Simulation summary

[optB86b-vdW] beta-GaSe (space group P63/mmc), under -0.8% of biaxial strain in the (0001) plane: theoretical largest eigenvalue gap in the neighborhood of the Fermi level = 1.010 eV, theoretical energy of the lowest unoccupied state relative to the highest occupied state = 1.010 eV [measured: unstrained GaSe (P63/mmc): band gap = 2.0 eV]
[PBE0] Cu2InGaO4 (space group No. 164), Pb_Ga, 1 in 4: theoretical largest eigenvalue gap in the neighborhood of the Fermi level = 0.461 eV, theoretical energy of the lowest unoccupied state relative to the highest occupied state = 0.000 eV
[revPBE] KPd2O3 (space group No. 166), Ba_K, 1 in 8 (remark: doubtful: a missing or small moment may come from starting with too little spin, or none): theoretical largest eigenvalue gap in the neighborhood of the Fermi level = 0.321 eV, theoretical energy of the lowest unoccupied state relative to the highest occupied state = 0.000 eV
[HSE06] CaCl2 (space group No. 225), Te_Cl, 1 in 32: theoretical largest eigenvalue gap in the neighborhood of the Fermi level = 3.411 eV, theoretical energy of the lowest unoccupied state relative to the highest occupied state = 0.967 eV, net magnetic moment of the simulation cell (spin only) = 1 Bohr magnetons, largest atomic spin magnetic moment = 0.435 Bohr magnetons [measured: undoped CaCl2 (Pnnm): band gap = 10.5 eV (single crystal, XPS and quantum yield)]